Computed values

r²SCAN+rVV10 predicts that HoScO2Cl2 (P21/m, no. 11) has a shear modulus G of 31.3 GPa and a Young modulus of 76.8 GPa.
r2SCAN predicts that Cu2MnO4 (P21) has a largest atomic magnetic moment of 2.51 Bohr magnetons, a magnetization of 0.00 T and an energetic preference for ferromagnetism over the lowest-lying alternative ordering of -2 meV per magnetic atom.
r2SCAN predicts that BaMgGe (P4/nmm) has a volume of 28.8 Å3/atom. In the lab, BaMgGe (P4/nmm) shows a volume of 28.42 Å³/atom (diffraction).
HSE06 predicts that BaSiP2 (C2/c, no. 15) has a theoretical Eg^dir of 1.92 eV.
PBE gives LiBe2BO4 (Pc, no. 7) a formation enthalpy of -2.52 eV per atom.
r²SCAN+U gives FeF4 (Fdd2) (metal: Li, start: crystal) a specific capacity for the first step of reduction by lithium of 68 mAh/g.
PBE gives BaI2 (Pnma) a formation enthalpy of -1.83 eV per atom. In experiments on BaI2 (PbCl2 type, Pnma), the formation enthalpy is -605 kJ/mol.
r²SCAN+U gives the barium cobalt scandium oxide Ba4Co2Sc2O11 (R-3m, no. 166) a largest atomic magnetic moment of 2.93 Bohr magnetons, a magnetization of 0.00 T and an energetic preference for ferromagnetism over the lowest-lying alternative ordering of -10 meV per magnetic atom.
HSE06 gives the strontium magnesium copper phosphide SrMgCu2P2 (P63/mmc, no. 194) a theoretical Eg^dir of 1.18 eV and a calculated density of 4.66 g/cc.
r²SCANh gives alpha-NaAsF6 a theoretical Eg^dir of 8.10 eV and a calculated density of 3.25 g/cc.
r²SCAN+rVV10 predicts that FeOCl·2H2O (C2/c, no. 15) has a theoretical band gap of 2.11 eV.
HSE06 predicts that the thallium tin iridium sulfide TlSn2IrS6 (R-3, no. 148) has a theoretical band gap of 2.29 eV.